Simulation summary

When unstrained ZnP2 (P43212) is measured, the smallest direct gap is 2.46 eV (at an unstated temperature).
Task: estimate the HSE06 hybrid DFT result for α-ZnP2 (space group P43212) (-0.75% uniaxial strain along [001]).
Answer: calculated minimum direct band gap 2.257 eV

Task: estimate the DD-RSH-CAM result for solid hydrogen peroxide (HO) (P = 2 GPa).
Answer: calculated minimum direct band gap 11.08 eV

Task: estimate the HSE06 hybrid DFT result for Mg2CdHgS2Se2 (space group Pmm2) (+3% biaxial strain in the (010) plane, other dimensions held).
Answer: calculated minimum direct band gap 1.915 eV

Task: estimate the DD-r²SCANH result for NbLi$_{3}$Se$_{2}$Te$_{2}$ (space group Cmm2).
Answer: calculated minimum direct band gap 3.741 eV

Q: What does DSH give for KSbO2 (space group C2/c)?
A: The calculated minimum direct band gap is 4.080 eV.

Q: What does DFT-LDA give for SiSn (space group P$\bar{6}$m2) (remark: doubtful: the gap is so narrow that the bands may be crossed or inverted)?
A: The calculated minimum direct band gap is 0.119 eV.

Task: estimate the DFT-LDA result for CaGe$_{2}$Br$_{6}$ (space group R$\bar{3}$m).
Answer: calculated minimum direct band gap 2.086 eV

Task: estimate the GW (G0W0 from PBEsol) result for ordered MgS$_{0.2}$Se$_{0.2}$Te$_{0.6}$ (space group R3m) (-1.6% uniaxial strain along [0001]).
Answer: calculated minimum direct band gap 2.897 eV

Q: What does HSE06 hybrid DFT give for K$_{4}$H$_{3}$F (space group I4/mmm)?
A: The calculated minimum direct band gap is 4.808 eV.

Q: What does HSE06 hybrid DFT give for SnCs$_{2}$H$_{6}$ (space group Fm$\bar{3}$m)?
A: The calculated minimum direct band gap is 3.135 eV.

In the lab, Mg2GeO4 (spinel, Fd-3m) shows an optical gap of 5.1 eV (film, spectroscopic ellipsometry).
Task: estimate the SCAN0 result for Mg2GeO4 (space group Imma).
Answer: calculated minimum direct band gap 5.927 eV

Experiment gives GaP (P63mc) a band gap of 2.19 eV (nanostructure, film, 10 K, photoluminescence excitation).
Task: estimate the SCAN0 result for wurtzite GaP.
Answer: calculated minimum direct band gap 3.061 eV

Task: estimate the HSE06 hybrid DFT result for KTl2TaO4 (space group Cm) (-1.5% biaxial strain in the (001) plane, other dimensions held).
Answer: calculated minimum direct band gap 4.019 eV

Q: What does HSE06 hybrid DFT give for BaNa$_{4}$P$_{2}$ (space group R$\bar{3}$m)?
A: The calculated minimum direct band gap is 1.590 eV.

Task: estimate the GLLB-SC result for MgZn2S3 (space group P3m1).
Answer: calculated minimum direct band gap 4.016 eV

When unstrained Sb2S3 (Pnma) is measured, the smallest direct gap is 1.72 eV (single crystal, direct, optical absorption).
Task: estimate the rVV10 result for Sb$_{2}$S$_{3}$ (space group P2$_{1}$/c) ((010)-plane biaxial strain: +1.6%).
Answer: calculated minimum direct band gap 1.407 eV

Task: estimate the HSE06+D3 result for ZrLi$_{2}$I$_{6}$ (space group R$\bar{3}$).
Answer: calculated minimum direct band gap 2.746 eV

Task: estimate the DFT-LDA result for Ge$_{3}$Se$_{4}$O$_{2}$ (space group P1) (+2.4% biaxial strain parallel to (010), zero out-of-plane strain).
Answer: calculated minimum direct band gap 1.258 eV

Q: What does HSE06 hybrid DFT give for Ga$_{2}$In$_{3}$P$_{3}$As$_{2}$ (space group Imm2) ((001)-plane biaxial strain: -1%)?
A: The calculated minimum direct band gap is 1.179 eV, the strain energy per atom is 1.663 meV per atom and the ⟨σ$_{∥}$⟩ (tension positive) is -1.098 GPa.

Q: What does HSE06 hybrid DFT give for AuAsO4 (space group I-4)?
A: The calculated minimum direct band gap is 3.910 eV.

Q: What does DD-RSH-CAM+SOC give for Ag$_{2}$O$_{3}$ (space group Fdd2) (-1.5% uniaxial deformation along [001])?
A: The calculated minimum direct band gap is 2.414 eV.

Task: estimate the TASK result for SnPb$_{3}$O$_{6}$ (space group R$\bar{3}$) (P = 1.5 GPa).
Answer: calculated minimum direct band gap 2.256 eV

Q: What does HSE06 hybrid DFT give for BiLiF$_{6}$ (space group P312)?
A: The calculated minimum direct band gap is 5.369 eV.

Task: estimate the CAM-B3LYP+SOC result for Al$_{2}$In$_{2}$Sb$_{3}$As (space group R3m).
Answer: calculated minimum direct band gap 2.302 eV

In experiments on ZnIn2Se4 (alloy, I-42m), the smallest direct gap is 1.82 eV.
Task: estimate the HISS result for ZnIn2Se4 (space group P-42m).
Answer: calculated minimum direct band gap 2.268 eV, hole eff. mass (directional harmonic avg.) 0.367 m0, Voigt–Reuss–Hill shear modulus 23.07 GPa, polycrystalline Young's modulus (Hill) 58.38 GPa, elastic tensor component C$_{11}$ 60.90 GPa and elastic tensor component C$_{12}$ 33.48 GPa

Q: What does HSE06 hybrid DFT give for In$_{2}$RbCsBr$_{6}$ (space group Cm)?
A: The calculated minimum direct band gap is 3.638 eV.

Experimentally, BeSe (F-43m) has a smallest direct gap of 5.5 eV (zincblende, direct gap at zone centre).
Task: estimate the DD-r²SCANH result for zinc-blende BeSe.
Answer: calculated minimum direct band gap 6.071 eV

When unstrained SiC (cubic, F-43m) is measured, the smallest direct gap is 6.0 eV (300 K).
Q: What does HSE06 hybrid DFT give for 4H-SiC ((11$\bar{2}$0)-plane biaxial strain: -0.5%)?
A: The calculated minimum direct band gap is 4.407 eV.

Task: estimate the DD-r²SCANH result for YInO3 (space group Pnma).
Answer: calculated minimum direct band gap 5.349 eV

Q: What does DD-r²SCANH give for K2NaIrF6 (space group Fm-3m)?
A: The calculated minimum direct band gap is 8.049 eV.

In the lab, Sn3SSe5 (alloy, P-3m1) shows an optical gap of 1.41 eV (300 K, piezoreflectance).
Q: What does GW (G0W0 from HSE06) give for Sn$_{3}$SSe$_{5}$ (space group R3)?
A: The calculated minimum direct band gap is 1.808 eV.

Task: estimate the HSE06 hybrid DFT result for NbKS$_{2}$ (space group P6$_{3}$/mmc).
Answer: calculated minimum direct band gap 1.602 eV